DFT results

Ti₅Co in P6₃/mmc, No. 194; SevenNet-l3i5 (machine-learned potential); average volume per atom: 16.4 Å3/atom
CdZn₄S₂Se₃ in Imm2, No. 44, F_{S} (next to 4 Zn), 1 of 6 replaced; DFT (r2SCAN); net spin magnetisation per cell: 1 μB; largest atomic spin magnetic moment: 0.107 μB
Si7C in I-42m, neutral C interstitial, 32-atom cell, Si-rich; hybrid DFT (HSE06) (remark: doubtful: it includes the strain energy of another functional's geometry); defect formation enthalpy ΔHf: 2.29 eV
Ba₂LuScAu₂Te₆ in C2/m, No. 12; DFT (LDA) (remark: doubtful: the gap is so narrow that the bands may be inverted); hole effective mass mh* harmonically averaged over directions: 0.224 m0
LaYFe₂CGe₂(010) surface in Cm, No. 8, 8.0-Å-thick slab; hybrid DFT (HSE06); calculated Eg: 0.00 eV
Ti₄SiC₂Sb(112̄0) surface in P6̄m2, No. 187, 6.2-Å-thick slab; hybrid DFT (HSE06) (remark: doubtful: it includes the strain energy of another functional's geometry); surface energy per unit area: 1.99 J m-2
MgLaCuP₂ in P3m1, No. 156, In_{Mg}, 1 of 6 replaced; PET-OMat-S (machine-learned potential); substitution energy: 1.31 eV
ZnGaAlS4 in I-4; HISS; calculated maximum gap around the Fermi energy: 4.696 eV; calculated energy of the lowest unoccupied state relative to the highest occupied state: 4.696 eV
Ga₅Al₃As₇Sb in Pm, No. 6, Sn_{Al} (site 1 of 3), 1 of 6 replaced; DFT (LDA) (remark: doubtful); substitution energy: 1.52 eV
In₃GaTe₃Se in P1, No. 1; PET-MAD-S 1.6 (machine-learned potential); average volume per atom: 27.9 Å3/atom
ZrSnSe₄ in C2/m, No. 12; TM; calculated Eg: 0.00 eV
RuIr₂NiAl₄(110) surface in P4mm, No. 99, 6.3-Å-thick slab; MACE-MPA-0 (machine-learned potential); surface energy per unit area: 2.01 J m-2
V₄AgTe₈(001) surface in F4̄3m, No. 216, 16.3-Å-thick slab; DFT (r2SCAN); work function Φ: 5.20 eV
Ca₂MnI₆, Br_{I} in a sheet, 1 of 24 replaced; hybrid DFT (HSE06); substitution energy: -0.55 eV
Co₂PdNi₂(101̄1) surface in R3̄m, No. 166, 8.8-Å-thick slab; DFT-PBEsol; surface energy per unit area: 2.39 J m-2
IrCo₅(101̄0) surface in P6̄2m, No. 189, 7.5-Å-thick slab; DFT (r2SCAN); density of states within about 0.2 eV of the Fermi energy: 0.795 states/eV per atom; near-EF spin polarization: -63.21 %; largest atomic spin magnetic moment: 2.148 μB
Ti₂TaIr(110) surface in P4/mmm, No. 123, 4.4-Å-thick slab; DFT (r2SCAN); work function Φ: 4.34 eV
Mg₂GaAl₃O₈ in R3m, No. 160, V_{O}[0] (next to 3 Al and 1 Mg), vs. pure elements, 56 atoms/cell; DFT (r2SCAN); defect formation enthalpy ΔHf: 7.19 eV
filled skutterudite SrPt₄Ge₁₂; MS0; density of states within about 0.4 eV of the Fermi energy: 0.464 states/eV per atom
HfNbCoSi₂(010) surface in C2/m, No. 12, 7.6-Å-thick slab; DFT (r2SCAN); mean nearest-neighbour (NN) spacing: 2.385 Å; film thickness t from the outermost nuclear positions: 6.186 Å; shortest interatomic contact: 2.150 Å
CoTi₂S₄(100) surface in C2/m, No. 12, 16.4-Å-thick slab; hybrid DFT (HSE06) (remark: doubtful); work function Φ: 2.88 eV
LiUO3 in R3c, (11-20) surface, 8.1 Å film; DFT-PBEsol; CBM depth below vacuum: 3.37 eV
TiNbCoSi₂ in C2/m, No. 12; BEEF-vdW; average volume per atom: 14.0 Å3/atom
Mg₂GeO₄ in Cmc2₁, No. 36; HSE06+BSE; refractive index n at 589 nm with electron-hole interaction: 1.895; vs observed: Mg2GeO4 (Fd-3m): refractive index 1.769 (powder, at 589 nm, grain immersion in white light)